DFT results

At the r2SCAN+U level, YCrO4 (space group I41/a) (remark: the magnetic order is undecided) shows a magnetic moment of 0.0 μB per atom.
At the r2SCAN meta-GGA level, S3Sc4Te (space group Cmmm, orthorhombic) (NM calculation) shows a bulk modulus of 92 GPa.
At the r2SCAN meta-GGA level, post-perovskite Al2O3 shows a computed direct band gap of 5.58 eV. When Al2O3 (R-3c) is measured, the band gap is 9.0 eV.
According to GGA-PBEsol, Ag2LaSi2 (space group I4/mmm, tetragonal) has a shear modulus of elasticity of 62 GPa and a tensile modulus of 155 GPa.